DFT results

Formula, Symmetry, System, lab value, Method, Remark, Computed direct gap Eg^dir [eV]
pyrite-type MnSe2, Pa-3, on the r2SCAN structure, -, G₀W₀@r2SCAN, -, 1.59
Ba3P3O10Cl, Pca21, -, -, SCAN, -, 5.96
wurtz-stannite Cu2CdSiS4, -, -, "band gap = 2.52 eV (powder, UV/Vis/NIR diffuse reflectance)", HSE, -, 2.34
P-phase NaNbO3, Pbcm, on the r2SCAN structure, "smallest direct gap = 4.45 eV (295 K, spectroscopic ellipsometry)", G₀W₀@HSE06, -, 4.56
half-Heusler HoNiSb, -, -, -, "HSE06, corrected for spin-orbit coupling", 4f levels left out, 1.46
Cs3Sb2I9, P-3m1, on the r2SCAN+rVV10 structure, -, PBE0, -, 2.47
elpasolite caesium sodium bismuth chloride, -, on the r2SCAN+rVV10 structure, -, LC-ωPBE, -, 9.75
Pb7O4(BO3)Br3, C2/c, -, -, vdW-DF-cx, -, 1.77
EuMg2Sb2, P-3m1, -, -, PBE0, -, 2.51
CsErZnSe3, Cmcm, on the r2SCAN+rVV10 structure, "optical gap = 2.56 eV (for the face normal to the 10.9 Å axis, at an unstated temperature, by optical absorption, on a single crystal)", G₀W₀@r2SCAN, 4f levels left out, 3.89
Tl2CeP2S7, P21/c, -, -, optB88-vdW, -, 0.26
BaCu2GeS4, P3121, -, band gap = 2.47 eV (powder), GGA-PBEsol, -, 1.08
bismuth orthotantalate, Pnna, on the r2SCAN structure, "BiTaO4 (P-1): band gap = 2.77 eV (powder, UV-visible diffuse reflectance)", DD-RSH-CAM with spin-orbit coupling, -, 5.01
yellow-phase cesium tin triiodide, Pnma, on the r2SCAN+rVV10 structure, -, r2SCAN0, -, 3.58
rubidium tetrachloroaurate(III), C2/c, on the r2SCAN+rVV10 structure, -, HSE06 with spin-orbit coupling, -, 3.15
skutterudite rhodium triantimonide, -, -, -, r2SCAN0, -, 0.91
HgCl2, Pnma, on the r2SCAN+rVV10 structure, band gap = 4.4 eV, r2SCAN0, -, 5.12
Cd4P2I3, Pbca, -, -, HSE, -, 2.29
beta-selenium(IV) chloride, -, -, -, BEEF-vdW, -, 2.97
alpha-cuprous azide, -, -, band gap = 4.17 eV, GGA-PBE, -, 2.07
chalcostibite copper antimony disulphide, -, -, "smallest direct gap = 1.6 eV (300 K, optical absorption)", HSEsol, -, 1.70
KEuPSe4, P21/m, on the r2SCAN+rVV10 structure, optical gap = 1.88 eV (at an unstated temperature), PBE0, -, 2.31
orpiment (As2S3), P21/c, on the r2SCAN+rVV10 structure, "As2S3 (phase not stated): smallest direct gap = 2.8 eV (single crystal, absorption)", r2SCAN0, -, 3.81
cubic gallium(III) phosphide, -, on the r2SCAN structure, "smallest direct gap = 2.88 eV (0 K, optical absorption)", HISS, -, 3.27